Computed values

When CoAl6Ge2 (P-62m) is calculated with DFT-r2SCAN, the Drude plasma frequency in the a direction is 3.8 eV and the ħω_p,c is 6.7 eV.

We ran DFT-r2SCAN on molybdenum monophosphide (MoP) (Pnma) and found that its free-carrier plasma frequency is 3.5 eV, its vF,rms is 0.38 ×10⁶ m/s, its ω_log is 24 meV, its Allen–Dynes root-mean-square phonon frequency ω2 is 27 meV, its λ⟨ω²⟩ is 340 meV² and its phonon energy at which the cumulative electron-phonon coupling λ(ω) reaches half its total is 23 meV.

We ran PBEsol + SOC on Ti₇TaN₈ (titanium tantalum nitride) (Fm-3m) and found that its free-carrier plasma frequency is 7.7 eV, its vF,rms is 0.73 ×10⁶ m/s, its ω_log is 31 meV, its Allen–Dynes root-mean-square phonon frequency ω2 is 40 meV, its λ⟨ω²⟩ is 1300 meV² and its phonon energy at which the cumulative electron-phonon coupling λ(ω) reaches half its total is 27 meV.

When Ca2Rh2Al (Immm) is calculated with DFT-r2SCAN, the free-carrier plasma frequency is 4.9 eV, the vF,rms is 0.65 ×10⁶ m/s, the ω_log is 14 meV, the Allen–Dynes root-mean-square phonon frequency ω2 is 18 meV, the λ⟨ω²⟩ is 88 meV² and the phonon energy at which the cumulative electron-phonon coupling λ(ω) reaches half its total is 13 meV.

When Sr₂NiCuSb₂ (strontium nickel copper antimonide) (P-6m2) is calculated with PBEsol + SOC, the free-carrier plasma frequency is 3.1 eV, the vF,rms is 0.46 ×10⁶ m/s, the ω_log is 13 meV, the Allen–Dynes root-mean-square phonon frequency ω2 is 15 meV, the λ⟨ω²⟩ is 46 meV² and the phonon energy at which the cumulative electron-phonon coupling λ(ω) reaches half its total is 12 meV.

When ZrSn2 (Fddd) is calculated with PBEsol + SOC, the Drude plasma frequency in the a direction is 4.7 eV, the Drude plasma frequency along b is 4.5 eV and the ħω_p,c is 4.3 eV.

We ran PBEsol + SOC on YTaB₄ (yttrium tantalum boride) (P6/mmm) and found that its free-carrier plasma frequency is 4.4 eV, its vF,rms is 0.72 ×10⁶ m/s, its N(EF) for both spins is 0.14 per eV per atom, its electron–phonon mass-enhancement parameter λ is 0.19, its transport EPC parameter is 0.20 and its phonon energy at which the cumulative transport electron-phonon coupling reaches half its total is 53 meV.

We ran DFT-r2SCAN on ZrNbC₂ (zirconium niobium carbide) (R-3m) and found that its free-carrier plasma frequency is 5.7 eV, its vF,rms is 0.70 ×10⁶ m/s, its ω_log is 32 meV, its Allen–Dynes root-mean-square phonon frequency ω2 is 45 meV, its λ⟨ω²⟩ is 1300 meV² and its phonon energy at which the cumulative electron-phonon coupling λ(ω) reaches half its total is 27 meV.

We ran PBEsol + SOC on intermetallic Rh₃Zn₂Sn (P-3m1) and found that its free-carrier plasma frequency is 4.5 eV, its vF,rms is 0.64 ×10⁶ m/s, its N(EF) for both spins is 0.27 per eV per atom, its electron–phonon mass-enhancement parameter λ is 0.07, its transport EPC parameter is 0.09 and its phonon energy at which the cumulative transport electron-phonon coupling reaches half its total is 15 meV.

We ran DFT-PBEsol on CaMn₃V₄O₁₂ (calcium manganese vanadium oxide) (Im-3) and found that its ħω_p (majority spin) is 2.0 eV, its N(EF) for majority spin is 0.42 per eV per atom, its majority-spin electron–phonon coupling constant λ is 0.58, its majority-spin transport electron-phonon coupling constant is 0.62, its minority-spin plasma energy is 0.80 eV and its minority-spin density of states at the Fermi level is 0.065 per eV per atom.

When Li₂Sm₂Ge₃ (lithium samarium germanide) (Cmcm) is calculated with DFT-r2SCAN, the free-carrier plasma frequency is 2.1 eV, the vF,rms is 0.42 ×10⁶ m/s, the N(EF) for both spins is 0.19 per eV per atom, the electron–phonon mass-enhancement parameter λ is 0.26, the transport EPC parameter is 0.26 and the phonon energy at which the cumulative transport electron-phonon coupling reaches half its total is 15 meV.

We ran DFT-r2SCAN on epsilon-NiIn (P6/mmm) and found that its free-carrier plasma frequency is 5.2 eV, its vF,rms is 0.65 ×10⁶ m/s, its N(EF) for both spins is 0.41 per eV per atom, its electron–phonon mass-enhancement parameter λ is 0.18, its transport EPC parameter is 0.19 and its phonon energy at which the cumulative transport electron-phonon coupling reaches half its total is 16 meV.

We ran PBEsol + SOC on intermetallic Sc₃PtZn₂ (P-3m1) and found that its Drude plasma frequency in the a direction is 3.9 eV and its ħω_p,c is 3.1 eV.

We ran DFT-r2SCAN on shandite Ni₃Sn₂S₂ and found that its free-carrier plasma frequency is 3.3 eV, its vF,rms is 0.41 ×10⁶ m/s, its N(EF) for both spins is 0.41 per eV per atom, its electron–phonon mass-enhancement parameter λ is 0.38, its transport EPC parameter is 0.36 and its phonon energy at which the cumulative transport electron-phonon coupling reaches half its total is 14 meV.

When intermetallic LaAuIn (P-62m) is calculated with PBEsol + SOC, the free-carrier plasma frequency is 2.6 eV, the vF,rms is 0.37 ×10⁶ m/s, the ω_log is 9.2 meV, the Allen–Dynes root-mean-square phonon frequency ω2 is 11 meV, the λ⟨ω²⟩ is 29 meV² and the phonon energy at which the cumulative electron-phonon coupling λ(ω) reaches half its total is 9.8 meV.

We ran DFT-r2SCAN on nickel monophosphide (NiP) (Cmc2₁) and found that its free-carrier plasma frequency is 2.7 eV, its vF,rms is 0.32 ×10⁶ m/s, its N(EF) for both spins is 0.34 per eV per atom, its electron–phonon mass-enhancement parameter λ is 0.29, its transport EPC parameter is 0.32 and its phonon energy at which the cumulative transport electron-phonon coupling reaches half its total is 21 meV.

We ran DFT-r2SCAN on α-molybdenum monoboride and found that its free-carrier plasma frequency is 5.6 eV, its vF,rms is 0.63 ×10⁶ m/s, its N(EF) for both spins is 0.31 per eV per atom, its electron–phonon mass-enhancement parameter λ is 0.40, its transport EPC parameter is 0.42 and its phonon energy at which the cumulative transport electron-phonon coupling reaches half its total is 28 meV.

We ran PBEsol + SOC on CaIrSi₃ (calcium iridium silicide) (I4mm) and found that its free-carrier plasma frequency is 4.3 eV, its vF,rms is 0.56 ×10⁶ m/s, its N(EF) for both spins is 0.39 per eV per atom, its electron–phonon mass-enhancement parameter λ is 0.55, its transport EPC parameter is 0.54 and its phonon energy at which the cumulative transport electron-phonon coupling reaches half its total is 20 meV. When it is measured, the electron–phonon coupling constant is 0.56 (noncentrosymmetric tetragonal, CeIrSi3 structure type, single crystal, by McMillan's formula, specific heat with McMillan inversion).

When intermetallic Ba₅Al₅Sn (P-6m2) is calculated with DFT-r2SCAN, the Drude plasma frequency in the a direction is 2.4 eV and the ħω_p,c is 2.0 eV.

When TiNb₂B₂ (titanium niobium boride) (P4/mbm) is calculated with DFT-r2SCAN, the Drude plasma frequency in the a direction is 4.3 eV and the ħω_p,c is 4.8 eV.

We ran DFT-r2SCAN on Li2CdSn (Fm-3m) and found that its free-carrier plasma frequency is 6.5 eV, its vF,rms is 1.04 ×10⁶ m/s, its N(EF) for both spins is 0.28 per eV per atom, its electron–phonon mass-enhancement parameter λ is 0.90, its transport EPC parameter is 1.00 and its phonon energy at which the cumulative transport electron-phonon coupling reaches half its total is 5.3 meV.

When intermetallic BaSn (Cmcm) is calculated with PBEsol + SOC, the Drude plasma frequency in the a direction is 1.8 eV, the Drude plasma frequency along b is 1.0 eV and the ħω_p,c is 2.4 eV.

We ran PBEsol + SOC on Pt4Si (P4/nmm) and found that its free-carrier plasma frequency is 4.7 eV, its vF,rms is 0.56 ×10⁶ m/s, its N(EF) for both spins is 0.41 per eV per atom, its electron–phonon mass-enhancement parameter λ is 0.22, its transport EPC parameter is 0.23 and its phonon energy at which the cumulative transport electron-phonon coupling reaches half its total is 12 meV.

When Rh₂Si (rhodium silicide) (Pnma) is calculated with DFT-r2SCAN, the free-carrier plasma frequency is 3.1 eV, the vF,rms is 0.25 ×10⁶ m/s, the N(EF) for both spins is 0.78 per eV per atom, the electron–phonon mass-enhancement parameter λ is 0.49, the transport EPC parameter is 0.49 and the phonon energy at which the cumulative transport electron-phonon coupling reaches half its total is 17 meV.

When intermetallic NiRh₄Zn₅ (P4/mmm) is calculated with DFT-r2SCAN, the free-carrier plasma frequency is 5.9 eV, the vF,rms is 0.65 ×10⁶ m/s, the ω_log is 15 meV, the Allen–Dynes root-mean-square phonon frequency ω2 is 17 meV, the λ⟨ω²⟩ is 48 meV² and the phonon energy at which the cumulative electron-phonon coupling λ(ω) reaches half its total is 15 meV.

We ran DFT-r2SCAN on 1T-platinum ditelluride and found that its Drude plasma frequency in the a direction is 3.5 eV and its ħω_p,c is 3.6 eV. When PtTe2 (P-3m1) is measured, the plasma energy is 3.43 eV (in the basal plane, at 10 K, from infrared reflectivity, on a single crystal).

We ran DFT-r2SCAN on alpha-neptunium and found that its free-carrier plasma frequency is 2.5 eV, its vF,rms is 0.14 ×10⁶ m/s, its N(EF) for both spins is 2.15 per eV per atom, its electron–phonon mass-enhancement parameter λ is 0.50, its transport EPC parameter is 0.50 and its phonon energy at which the cumulative transport electron-phonon coupling reaches half its total is 13 meV.

We ran DFT-r2SCAN on D022 hafnium trialuminide and found that its free-carrier plasma frequency is 5.0 eV, its vF,rms is 0.75 ×10⁶ m/s, its ω_log is 24 meV, its Allen–Dynes root-mean-square phonon frequency ω2 is 29 meV, its λ⟨ω²⟩ is 170 meV² and its phonon energy at which the cumulative electron-phonon coupling λ(ω) reaches half its total is 28 meV.

When Mn₃Co₃Si₂ (manganese cobalt silicide) (R3m) is calculated with DFT-PBEsol, the ħω_p (majority spin) is 1.9 eV, the N(EF) for majority spin is 0.59 per eV per atom, the majority-spin electron–phonon coupling constant λ is 0.44 and the majority-spin transport electron-phonon coupling constant is 0.45.

When InSb2Te4 (R-3m) is calculated with DFT-r2SCAN, the free-carrier plasma frequency is 2.5 eV, the vF,rms is 0.44 ×10⁶ m/s, the ω_log is 5.8 meV, the Allen–Dynes root-mean-square phonon frequency ω2 is 7.2 meV, the λ⟨ω²⟩ is 68 meV² and the phonon energy at which the cumulative electron-phonon coupling λ(ω) reaches half its total is 6.3 meV.

We ran DFT-r2SCAN on intermetallic Ba₄PdZn₃ (Pmm2) and found that its free-carrier plasma frequency is 2.6 eV, its vF,rms is 0.32 ×10⁶ m/s, its ω_log is 5.6 meV, its Allen–Dynes root-mean-square phonon frequency ω2 is 7.6 meV, its λ⟨ω²⟩ is 42 meV² and its phonon energy at which the cumulative electron-phonon coupling λ(ω) reaches half its total is 5.6 meV.

We ran DFT-r2SCAN on Y₃MgN (yttrium magnesium nitride) (Pm-3m) and found that its free-carrier plasma frequency is 1.7 eV, its vF,rms is 0.21 ×10⁶ m/s, its ω_log is 10 meV, its Allen–Dynes root-mean-square phonon frequency ω2 is 17 meV, its λ⟨ω²⟩ is 89 meV² and its phonon energy at which the cumulative electron-phonon coupling λ(ω) reaches half its total is 9.5 meV.